Computed values

Q: What does LDA give for a sheet of Mo2SSe2Te (C2/m) (1 layer) (remark: doubtful: it includes the strain energy of another functional's geometry)?
A: The formation energy from the elements is -0.61 eV atom⁻¹.

Q: What does PBEsol give for Y5SbBi4 (Immm, no. 71)?
A: The formation energy from the elements is -1.01 eV atom⁻¹.

Q: What does LDA give for neutral antisite Si on the Fe sublattice (14-fold site) in Fe5Al2Si (Fmmm, no. 69) (pure-element reservoirs, 32-atom supercell) (remark: doubtful: it includes the strain energy of another functional's geometry)?
A: The energy of formation is 1.42 eV.

Task: estimate the rVV10 result for CsRbPdS2 (Imm2, no. 44).
Answer: m_e* 0.96 mₑ

Q: What does PET-OMat-S (machine-learned potential) give for BaMgCu (P4/nmm) (remark: without LO-TO splitting)?
A: The maximum zone-center phonon frequency (no LO-TO splitting) is 251 1/cm.

Q: What does PBEsol give for the (11-20) surface plane of CaZnOS (calcium zinc oxysulfide) (P63mc, no. 186) (t_film = 7.5 Å)?
A: The conduction band minimum below the vacuum level is 2.36 eV.

Task: estimate the LAK result for A15 Mo3Al (Pm-3n, no. 223).
Answer: electronic DOS in a window of about ±0.4 eV centered on the Fermi energy 0.437 states/eV per atom

Q: What does r2SCAN give for TiMoN (P4/nmm, no. 129)?
A: The unit-cell parameter a is 3.057 Å and the unit-cell parameter c is 7.603 Å.

Task: estimate the PBEsol result for Ca8Mg2Rh (001) (C2/m, no. 12) (t_film = 13.4 Å).
Answer: surface energy per unit area 0.55 J/m²

Q: What does PBEsol give for InGa5P2As4 (Pm, no. 6)?
A: The volume per atom is 22.6 Å3/atom.

Q: What does SG4 give for Fr2KCl3 (P-3m1, no. 164)?
A: The volume per atom is 39.9 Å3/atom.

Q: What does PBEsol give for Rh at the Sn position in zeta′-Au5Sn (Rh doping level: 12.5%)?
A: The electronic DOS in a window of about ±0.4 eV centered on the Fermi energy is 0.345 states/eV per atom.

Task: estimate the r2SCAN result for Pt5PdCo6 (Immm, no. 71) (remark: doubtful: the cells may be in different spin or electronic states, so their differences needn't come from the stated change).
Answer: electronic DOS in a window of about ±0.4 eV centered on the Fermi energy 0.830 states/eV per atom

Task: estimate the PBEsol result for Cl substituting for O in La2BiO2 (I4/mmm) (1 in 10).
Answer: substitution energy E_sub 3.29 eV

Q: What does r2SCAN+SOC give for the (010) surface of La2PtGa (P21/m) (10.8 Å film)?
A: The WF is 3.08 eV.

Q: What does r2SCAN+SOC give for the (100) surface of Mg2HfGa5 (I4/mmm) (10.0 Å film)?
A: The electronic DOS in a window of about ±0.2 eV centered on the Fermi energy is 0.410 states/eV per atom.

Task: estimate the r2SCAN result for YSc2Te4 (C2/m, no. 12).
Answer: unit-cell parameter a 15.84 Å, b 4.205 Å, unit-cell parameter c 7.280 Å, crystallographic density D_x 5.281 g/cc, mean nearest-neighbour (NN) spacing 2.953 Å and ∠(a, c) of the conventional cell 116.7 degrees

Task: estimate the r2SCAN result for LaBiO3 (P21/c).
Answer: theoretical direct gap E_g,dir 2.348 eV

Q: What does MS-PBEl give for IrMoO5 (Amm2, no. 38) (remark: doubtful)?
A: The electronic DOS in a window of about ±0.4 eV centered on the Fermi energy is 0.313 states/eV per atom.

Task: estimate the HSE06 result for InBiS2 (C2/m, no. 12).
Answer: theoretical band-gap energy 0.00 eV

Task: estimate the PET-OMat-S (machine-learned potential) result for ScSbSe (P4/nmm, no. 129).
Answer: modulus of rigidity (Hill average) 33.18 GPa, E_Hill 82.23 GPa, elastic modulus C11 118.1 GPa, elastic modulus C12 45.32 GPa, elastic modulus C13 13.76 GPa and elastic modulus C33 99.29 GPa

Q: What does PBEsol give for Co5Si3 (Cmmm, no. 65)?
A: The elastic-constant Debye temperature T_D is 654.8 K.

Q: What does DSH give for a neutral K vacancy (site 1 of 2) in K2TaNbO6 (Cm, no. 8) (supercell of 30 atoms) (remark: doubtful)?
A: The net spin magnetization integrated over the cell is 1 μ_B.

Task: estimate the SCAN0 result for Li2O (dilithium oxide) (Pnma, no. 62).
Answer: theoretical largest E_g near the Fermi energy 8.903 eV and theoretical E_gap (HOMO-LUMO) 8.903 eV
When Li2O (Fm-3m) is measured, the band gap is 8.0 eV.

Q: What does r2SCAN0 give for RhAsP (P21/c, no. 14)?
A: The median energy of optical transitions is 4.613 eV.

Q: What does r2SCAN give for Ni3Fe (110) (P4/mmm, no. 123) (t_film = 7.0 Å)?
A: The surface energy per unit area is 2.48 J/m².

Task: estimate the PBEsol result for YAlN2 (100) (Pna21, no. 33) (t_film = 11.9 Å).
Answer: surface energy per unit area 1.47 J/m²

Q: What does vdW-DF2 give for MgMnF4 (001) (C2/c, no. 15) (t_film = 5.5 Å)?
A: The largest local magnetic moment (spin contribution) is 4.561 μ_B.

Q: What does r2SCAN give for CuGeAsS (R3m, no. 160)?
A: The volume per atom is 20.0 Å3/atom.

Task: estimate the WC result for YCoAl2 (Cmcm, no. 63).
Answer: electronic DOS in a window of about ±0.2 eV centered on the Fermi energy 0.776 states/eV per atom

Q: What does PBEsol give for LaAg8Zn4 (I4/mmm, no. 139)?
A: The electronic DOS in a window of about ±0.4 eV centered on the Fermi energy is 0.416 states/eV per atom.

Q: What does r2SCAN give for Ni substituting for Ir in Sr2IrGe (R3m) (25% Ni)?
A: The unit-cell parameter a is 4.263 Å, the average distance from the impurity site to the 3 nearest atoms is 2.404 Å and the atomic volume change ΔΩ/Ω_0 is -1.542 %.